First-principles data

1. OsMnVZr (F-43m): r²SCAN (remark: doubtful) density of states within about 0.2 eV of the Fermi level 0.279 states/eV per atom
2. B2 AuTi: PW91 density of states within about 0.2 eV of the Fermi level 1.280 states/eV per atom, spin polarisation near the Fermi level 25.56 %, largest spin moment on one atom 0.646 μB; vs measured: AuTi (orthorhombic Pmma): ordered moment = 0.15 μB (for Ti, neutron diffraction)
3. Al4Ni3Ag (P4/mmm): vdW-DF-C09 density of states within about 0.2 eV of the Fermi level 0.324 states/eV per atom
4. δ-Ni3Nb, under biaxial strain of -1.2% in the (010) plane: revTPSS density of states within about 0.2 eV of the Fermi level 0.659 states/eV per atom
5. V2RuCoSi2 (R-3m), -0.5% biaxial strain in the (0001) plane: DFT-LDA density of states within about 0.2 eV of the Fermi level 0.956 states/eV per atom
6. MoHfS4, atomically thin sheet, +1.5% in-plane biaxial strain: PBE+SOC density of states within about 0.2 eV of the Fermi level 0.578 states/eV per atom, energy relative to the unstrained cell 6.107 meV/atom, mean in-plane stress, positive in tension 1.855 N/m
7. NbBGe2 (R3m): GGA-PBEsol density of states within about 0.2 eV of the Fermi level 0.327 states/eV per atom, mean Fermi velocity 6.594 10⁵ m/s
8. SnTi2O (Cmmm): GGA-PBE density of states within about 0.2 eV of the Fermi level 0.388 states/eV per atom, mean Fermi velocity 3.797 10⁵ m/s
9. Si2GeSn (P3m1), -1.6% [11-20] uniaxial strain: DFT-LDA density of states within about 0.2 eV of the Fermi level 0.079 states/eV per atom
10. CoIrMn2Ge2 (P-6m2): GGA-PBE density of states within about 0.2 eV of the Fermi level 0.702 states/eV per atom, spin polarisation near the Fermi level -3.00 %, largest spin moment on one atom 2.636 μB
11. PtSiCSn (P3m1), under 12 GPa pressure: GGA-PBE density of states within about 0.2 eV of the Fermi level 0.277 states/eV per atom
12. FeCdOS (R3m), under uniaxial strain of -1.5% in the [0001] direction, other dimensions fixed: GGA-PBEsol (remark: doubtful: the average over energy may be far from the value at the Fermi level itself, and can even change the other way) density of states within about 0.2 eV of the Fermi level 0.699 states/eV per atom